In2O (R-3m) by rev-vdW-DF2 (remark: doubtful: it relaxed to a cell whose proportions differ from the given one's by over 8%) => volume 20 Å³/atom
hexagonal C2GePTi4 (P-6m2, no. 187), -0.5% [11-20] uniaxial strain by PET-MAD-S 1.6 (machine-learned potential) => volume 13 Å³/atom
monoclinic ordered La2Rh2Al0.5In0.5 (C2/m, no. 12) by SevenNet-l3i5 (machine-learned potential) => volume 23 Å³/atom
GdCr2Ge2 (I4/mmm) by rMS-RPBEl => volume 18 Å³/atom
orthorhombic AlMo5Ti (Fmm2, no. 42) by DFT-PBEsol => volume 15 Å³/atom
CaAu4Pt2 (I4/mmm) by DFT-PBEsol => volume 18 Å³/atom
beta-OPb (Pbcm, no. 57) by rev-vdW-DF2 => volume 20 Å³/atom [experiment: volume = 19.22 Å³/atom (diffraction)]
rhombohedral ordered Sc2SiTe0.25Se0.75 (R-3m, no. 166) by B1WC => volume 21 Å³/atom